AuAgO [Cmme] by DFT (PBEsol) -> hole mass (harmonic mean over directions) 0.266 m_e
HfO2 [P42/nmc] by DFT-LDA -> volume 10.5 Å³/atom; vs experiment: HfO2 (P21/c): volume 11.53 Å³/atom (diffraction)
PtSn2S5Se [P3m1], uniaxially strained by -1% along [0001] by DFT-LDA (remark: doubtful: it includes the strain energy of another functional's geometry) -> energy relative to the unstrained cell -1.128 meV/atom
Fe2CoPdNi4 [C2/m], +1.5% uniaxial strain along [010] by DFT (PBE) -> net magnetic moment 1.29 μB/atom
CsRbCl2 [P-3m1], +3% biaxial strain in the (0001) plane by PBE0 -> calculated band gap 6.92 eV
CoRu3 [Imm2], uniaxially strained by +1.5% along [010] by DFT-LDA -> density of states within about 0.2 eV of the Fermi level 1.140 states/eV per atom, mean Fermi velocity 3.695 10⁵ m/s, largest spin moment on one atom 0.000 μB
ordered MoS0.5Se1.5, nanosheet by LDA (VWN) -> hole mass (harmonic mean over directions) 0.623 m_e
PdPt3GeSi3 [Pm], [010] axis strained by -3.6%, remaining dimensions unchanged by DFT (PBE) -> density of states within about 0.2 eV of the Fermi level 0.241 states/eV per atom